[r2SCAN] IrLiSi2 [Cmcm]: volume = 14.3 Å³/atom
[r²SCANh] BeZn4Ca15O20 [P1]: volume = 12.9 Å³/atom
[r2SCAN] Al7Ru4Mg [C2]: volume = 14.0 Å³/atom
[r2SCAN] TaAlO4 [P3121]: volume = 18.5 Å³/atom; vs lab value: TaAlO4 (C2/m): volume = 11.73 Å³/atom (diffraction)
[r2SCAN] PtTa7B8 [Pmmm]: volume = 11.1 Å³/atom
[r2SCAN] Ga2Nb3 [P4/mbm]: volume = 16.7 Å³/atom; vs lab value: volume = 16.77 Å³/atom (diffraction)
[r2SCAN] GaInPtYb [Pnma]: volume = 20.6 Å³/atom
[r2SCAN] Hf15AsO32 [P1]: volume = 11.6 Å³/atom